Calculated properties

1. Ti-W-Al compound TiWAl4 (No. 38), +2% uniaxial strain along [001]: DFT (PBEsol) a-axis lattice constant 3.963 angstrom, b-axis length 3.822 angstrom, cell length c 12.09 angstrom, mass per unit volume 6.158 g/cc, nearest-neighbor distance averaged over all atoms 2.681 angstrom, minimum first-shell distance around Ti 2.711 angstrom
2. NaCl-type yttrium bismuthide: DFT (PBE) a-axis lattice constant 6.330 angstrom, mass per unit volume 7.801 g/cc, nearest-neighbor distance averaged over all atoms 3.165 angstrom; vs expt.: a = 6.261 Å
3. Mo3ReS5Se3 (P3m1), -1.2% uniaxial strain along [11-20]: r²SCAN+D3(BJ) a-axis lattice constant 3.207 angstrom, cell length c 25.16 angstrom, mass per unit volume 6.501 g/cc, nearest-neighbor distance averaged over all atoms 2.434 angstrom, minimum first-shell distance around Re 2.362 angstrom, d_max from Re to its first coordination shell 2.559 angstrom
4. Co5SbAs (Fd-3m): DFT (PBE) a-axis lattice constant 11.43 angstrom
5. CoNi3Si8 (Pmmm): DFT (PBEsol) a-axis lattice constant 3.794 angstrom, b-axis length 5.341 angstrom, cell length c 7.583 angstrom, mass per unit volume 4.969 g/cc, nearest-neighbor distance averaged over all atoms 2.304 angstrom, minimum first-shell distance around Ni 2.312 angstrom
6. SnS2 (tin disulfide) (No. 227): DFT (PBEsol) a-axis lattice constant 10.36 angstrom, mass per unit volume 4.375 g/cc, nearest-neighbor distance averaged over all atoms 2.572 angstrom, minimum first-shell distance around Sn 2.572 angstrom, d_max from Sn to its first coordination shell 2.572 angstrom; vs expt.: SnS2 (hexagonal, P-3m1): density 4.5 g/cm³
7. mullite-type Bi2Al4O9, -0.75% biaxial strain in the (001) plane: DFT (PBEsol) a-axis lattice constant 7.634 angstrom, b-axis length 8.090 angstrom, cell length c 5.732 angstrom, mass per unit volume 6.284 g/cc, nearest-neighbor distance averaged over all atoms 1.857 angstrom, minimum first-shell distance around O 1.743 angstrom; vs expt.: Bi2Al4O9 (Pbam): a = 7.725, b = 8.116, c = 5.698 Å (300 K, diffraction, on the paper's own axes); unstrained Bi2Al4O9 (Pbam): density 6.22 g/cm³
8. hexagonal close-packed titanium, +2.25% uniaxial strain along [0001]: DFT (PBEsol) a-axis lattice constant 2.881 angstrom, cell length c 4.692 angstrom, mass per unit volume 4.712 g/cc, nearest-neighbor distance averaged over all atoms 2.876 angstrom, minimum first-shell distance around Ti 2.876 angstrom, d_max from Ti to its first coordination shell 2.881 angstrom; vs expt.: unstrained Ti (P63/mmc): a = 2.95, c = 4.686 Å, density 4540 kg/m³ (at STP)
9. ilmenite-type SnMnO3: DFT (PBEsol) a-axis lattice constant 5.357 angstrom, cell length c 14.40 angstrom, mass per unit volume 6.170 g/cc, nearest-neighbor distance averaged over all atoms 2.062 angstrom, minimum first-shell distance around Mn 2.091 angstrom, d_max from Mn to its first coordination shell 2.308 angstrom; vs expt.: a = 5.359, c = 14.505 Å (diffraction)
10. Li2TaNbO6 (R3), -0.75% biaxial strain in the (0001) plane: DFT (PBE) a-axis lattice constant 5.148 angstrom, cell length c 14.02 angstrom, mass per unit volume 5.941 g/cc, nearest-neighbor distance averaged over all atoms 1.934 angstrom, minimum first-shell distance around Nb 1.901 angstrom, d_max from Nb to its first coordination shell 2.120 angstrom
11. Ni8GeSi3 (No. 44), at 4 GPa: DFT (PBEsol) a-axis lattice constant 3.875 angstrom, b-axis length 9.810 angstrom, cell length c 6.719 angstrom, mass per unit volume 8.146 g/cc, nearest-neighbor distance averaged over all atoms 2.299 angstrom
12. Na3BrI2 (No. 164): DFT (PBE) a-axis lattice constant 4.495 angstrom, cell length c 11.01 angstrom, mass per unit volume 3.471 g/cc, nearest-neighbor distance averaged over all atoms 3.155 angstrom, minimum first-shell distance around I 3.228 angstrom, d_max from I to its first coordination shell 3.229 angstrom
13. PtS2 (platinum disulfide) (No. 164), +2% uniaxial strain along [1-100]: PBE+D3(BJ) a-axis lattice constant 3.628 angstrom, cell length c 4.627 angstrom, mass per unit volume 8.271 g/cc, nearest-neighbor distance averaged over all atoms 2.393 angstrom, minimum first-shell distance around Pt 2.393 angstrom, d_max from Pt to its first coordination shell 2.408 angstrom; vs expt.: unstrained PtS2 (CdI2 type, P-3m1): a = 3.537 Å; unstrained PtS2 (P-3m1): density 7.85 g/cm³ (300 K)
14. scandium lead tantalum oxide ScPb2TaO6 (No. 25): r2SCAN meta-GGA a-axis lattice constant 4.024 angstrom, b-axis length 8.140 angstrom, cell length c 4.218 angstrom, mass per unit volume 8.850 g/cc, nearest-neighbor distance averaged over all atoms 2.050 angstrom, minimum first-shell distance around Ta 1.851 angstrom
15. rutile titanium dioxide, -0.75% uniaxial strain along [001]: DFT (PBEsol) a-axis lattice constant 4.603 angstrom, cell length c 2.917 angstrom, mass per unit volume 4.292 g/cc, nearest-neighbor distance averaged over all atoms 1.937 angstrom, minimum first-shell distance around O 1.937 angstrom, d_max from O to its first coordination shell 1.981 angstrom; vs expt.: unstrained TiO2 (rutile, P42/mnm): a = 4.593 Å, density 4.26 g/cm³ (specific gravity)
16. barium molybdenum oxide Ba3Mo2O7 (No. 139), -3% biaxial strain in the (110) plane: DFT (PBEsol) a-axis lattice constant 4.011 angstrom, cell length c 20.61 angstrom, mass per unit volume 7.180 g/cc, nearest-neighbor distance averaged over all atoms 2.142 angstrom, minimum first-shell distance around Mo 1.946 angstrom, d_max from Mo to its first coordination shell 2.006 angstrom
17. Ga6P5As (P-4m2): DFT (PBEsol) a-axis lattice constant 3.870 angstrom, cell length c 16.41 angstrom, mass per unit volume 4.379 g/cc, nearest-neighbor distance averaged over all atoms 2.364 angstrom
18. CoBr2 (cobalt(II) bromide), 2D sheet: DFT (PBEsol) a-axis lattice constant 3.619 angstrom, nearest-neighbor distance averaged over all atoms 2.528 angstrom, thickness between the outermost atoms 2.847 angstrom, minimum first-shell distance around Br 2.528 angstrom, d_max from Br to its first coordination shell 2.528 angstrom
19. magnesium cadmium tin oxide MgCdSn2O6 (No. 146), +2% biaxial strain in the (0001) plane: DFT (PBE) a-axis lattice constant 5.564 angstrom, cell length c 14.41 angstrom, mass per unit volume 6.060 g/cc, nearest-neighbor distance averaged over all atoms 2.115 angstrom, minimum first-shell distance around O 2.092 angstrom, d_max from O to its first coordination shell 2.254 angstrom
20. lead tin oxide Pb3Sn2O7 (No. 139), at 10 GPa: DFT (PBEsol) a-axis lattice constant 3.992 angstrom, cell length c 20.42 angstrom, mass per unit volume 9.908 g/cc, nearest-neighbor distance averaged over all atoms 2.126 angstrom, minimum first-shell distance around O 1.997 angstrom, d_max from O to its first coordination shell 2.041 angstrom
21. Ti-Ga-Al compound Ti2GaAl (No. 65), +1.5% uniaxial strain along [010]: DFT (PBE) a-axis lattice constant 5.602 angstrom, b-axis length 8.182 angstrom, cell length c 2.811 angstrom, mass per unit volume 4.961 g/cc, nearest-neighbor distance averaged over all atoms 2.801 angstrom, minimum first-shell distance around Al 2.801 angstrom
22. Cu2ClBr (No. 156): DFT (PBE) a-axis lattice constant 3.943 angstrom, cell length c 19.52 angstrom, mass per unit volume 4.595 g/cc, nearest-neighbor distance averaged over all atoms 2.391 angstrom
23. NbRu (P4/mmm): DFT (PBEsol) a-axis lattice constant 3.028 angstrom, cell length c 3.367 angstrom, mass per unit volume 10.44 g/cc, nearest-neighbor distance averaged over all atoms 2.724 angstrom, minimum first-shell distance around Ru 2.724 angstrom, d_max from Ru to its first coordination shell 3.367 angstrom; vs expt.: a = 3.11 Å (β' martensite, tetragonal, intermediate-temperature phase)
24. cadmium mercury zinc sulfide CdHgZn2S4 (No. 156), +2.4% biaxial strain in the (0001) plane: DFT (PBEsol) a-axis lattice constant 4.039 angstrom, cell length c 12.88 angstrom, mass per unit volume 5.222 g/cc, nearest-neighbor distance averaged over all atoms 2.394 angstrom, minimum first-shell distance around Hg 2.526 angstrom, d_max from Hg to its first coordination shell 2.529 angstrom